Calculated properties

Crystal; Symmetry; Case; Method; Remark; Atomic volume [Å³ per atom]; expt.
titanium tin platinum sulfide TiSn2PtS8; Cm; -; rev-vdW-DF2; -; 21; -
niobium tungsten zirconium sulfide NbWZr2S8; P3m1; -; rVV10; -; 21; -
C4H8N3O4P; P1; -; rVV10; -; 9; volume 9.61 Å³/atom (293 K, diffraction)
In3GaP2Sb2; Pm; -; GGA-PBEsol; -; 28; -
PtSn4-type IrSn4; -; ε_[001] = +2%, uniaxial; r²SCAN; -; 23; unstrained IrSn4 (I41/acd): volume 22.66 Å³/atom (diffraction)
tetragonal zircon bismuth vanadium tetraoxide; -; -; PET-OMat-S (machine-learned potential); -; 15; volume 14.63 Å³/atom (diffraction)
C5H9NO3S; P1; -; MACE-MPA-0+D3(BJ) (machine-learned potential); -; 10; volume 9.70 Å³/atom (298 K, diffraction)
lutetium polonide; R-3m; -; TM; -; 29; LuPo (Fm-3m): volume 29.20 Å³/atom (diffraction)
titanium oxide Ti4O5; I4/m; (100) biaxial strain, ε = -2%; HSE; -; 10; -
yttrium indium manganese oxide YInMn2O7; Imma; -; HSE; -; 11; -
Sb4S3Se2Te; P3m1; +1.5% uniaxial strain along [1-100]; MACE-MPA-0+D3(BJ) (machine-learned potential); -; 27; -
C36H32O4; P-1; -; PET-OMat-S+D3(BJ) (machine-learned potential); doubtful: the cell isn't fully relaxed; 9; volume 9.74 Å³/atom (293 K, diffraction)
zirconium tin platinum selenide ZrSnPt2Se8; P2/m; -; r2SCAN+rVV10; -; 24; -
osmium(IV) chloride; Cmmm; (001) biaxial strain, ε = +2%; HSE06+D3; -; 26; -
lead cadmium sulfide PbCd2S3; P3m1; -; GGA-PBEsol; -; 28; -
tin lead silicide Sn2Pb3Si3; Amm2; (001) biaxial strain, ε = -1.5%; r²SCAN; -; 31; -